Computed values

Crystal & Space group & System & Method & Theoretical Eg [eV] & experiment \\
\hline
PbFCl-type BaFBr & - & ε = +2.4% along [110], all other strain components zero & hybrid DFT (HSE06) & 6.09 & unstrained BaFBr (P4/nmm): optical gap 7.6 eV (excitation spectrum threshold) \\
hexagonal Ti₃Ir₃GeSi₂ & P-6 & - & BLYP & 0.00 & - \\
tetragonal titanium orthosilicate & I-4 & - & DFT-PBE & 3.97 & - \\
orthorhombic ordered Sn₀.₇₅Si₀.₂₅O₂ & Immm & - & rSCAN & 1.83 & - \\